1. Zn3GaAlSe6 (R3m, no. 160): BEEF-vdW mean atomic volume 24.1 Å^3/atom
2. Cd3Zn4S6Se (R3m, no. 160): HSE06 hybrid DFT theoretical bandgap energy 2.25 eV
3. YTi2TaO8 (I-4m2, no. 119): DFT (PBEsol) formation energy -3.09 eV atom⁻¹
4. CdMg4S2Te3 (Cm, no. 8): r2SCAN+rVV10 formation energy -1.13 eV atom⁻¹
5. TeOS (P2_1/m, no. 11): rVV10 mean atomic volume 19.3 Å^3/atom
6. Ba3P2O2Se6 (P-3m1, no. 164), -1.5% biaxial strain in the (0001) plane: r2SCAN+SOC theoretical E_g (direct) 1.398 eV
7. BaSrCuZn (R3m, no. 160), on the lattice of BaSrPtZn: HSE12+SOC (remark: doubtful) Fermi-surface average of v_F 4.984 10⁵ m/s
8. Cd3ZnS3Te (R3m, no. 160): TASK electron effective mass m* 0.20 m₀
9. TiSnPtS6 (P3m1), +1.8% shear strain between [1-100] and [11-20]: PET-MAD-S 1.6+D3(BJ) (machine-learned potential) lowest Γ-point phonon frequency excluding acoustic modes (imaginary reported as negative) 28.04 cm^-1
10. Al2BPAs2 (P3m1): DFT (PBEsol) formation energy -0.08 eV atom⁻¹
11. Ba2AuBi (Fm-3m, no. 225): PET-OMat-S (machine-learned potential) (remark: without LO-TO splitting) highest-frequency Γ mode without LO–TO splitting 81 cm^-1
12. LaPdSi (P-6m2, no. 187): HISS+SOC (remark: without LO-TO splitting) highest-frequency Γ mode without LO–TO splitting 300 cm^-1
13. Mg2Sc2Cu (I4/mmm, no. 139), -1% uniaxial strain along [100]: r2SCAN meta-GGA DOS near E_F (about ±0.2 eV) 0.655 states/eV per atom
14. carbon dioxide (CO2) (Pnma, no. 62), at 3 GPa: r2SCAN+D3(BJ) (remark: without LO-TO splitting) highest-frequency Γ mode without LO–TO splitting 2433 cm^-1 [observed: CO2 (alpha-CO2 (cubic), Pa-3): highest zone-centre phonon = 2344 cm⁻¹ (film, 65 K, infrared transmission spectroscopy)]
15. Sr3PCl3 (Pm-3m, no. 221): BEEF-vdW hole eff. mass (directional harmonic avg.) 0.478 m₀, Voigt–Reuss–Hill shear modulus 21.94 GPa, Hill-averaged Young's modulus 53.80 GPa, c11 77.48 GPa, c12 10.33 GPa
16. ZrTiPd (P4/nmm, no. 129), +1.6% biaxial strain in the (001) plane: EAM (force field) (remark: doubtful: it relaxed to a cell whose proportions differ from the given one's by over 8%) strain-induced change in total energy 1.160 meV atom⁻¹, average in-plane normal stress (+ tensile, − compressive) 0.660 GPa
17. Ga2AlBAs4 (P3m1, no. 156): r2SCAN+SOC (remark: doubtful: the gap is so narrow that the bands may be crossed or inverted) theoretical bandgap energy 0.10 eV
18. FrPdH2 (Cmcm, no. 63): DFT (PBEsol) DOS near E_F (about ±0.4 eV) 0.134 states/eV per atom, Voigt–Reuss–Hill shear modulus 7.20 GPa, Hill-averaged Young's modulus 19.41 GPa, ν (Hill average) 0.347, polycrystalline longitudinal sound velocity 2.230 km s⁻¹, aggregate shear-wave velocity V_S 1.079 km s⁻¹
19. LaRu2Si2N (I4/mmm, no. 139), +3% uniaxial strain along [110]: r2SCAN meta-GGA mean atomic volume 16.2 Å^3/atom
20. MgPtAl5 (P4/mmm, no. 123): r2SCAN meta-GGA mean atomic volume 17.2 Å^3/atom
21. In3BN2P2 (P-4m2, no. 115): HSE06 hybrid DFT theoretical bandgap energy 0.00 eV
22. Zr3B4 (Immm, no. 71): HSE06 hybrid DFT bulk elastic modulus 209 GPa
23. Ge2Si (Imm2): HSE06 hybrid DFT theoretical E_g (direct) 1.620 eV
24. Cd5Hg2S6Se (Imm2, no. 44), -1% uniaxial strain along [100]: DFT (PBEsol) (remark: without LO-TO splitting) highest-frequency Γ mode without LO–TO splitting 285 cm^-1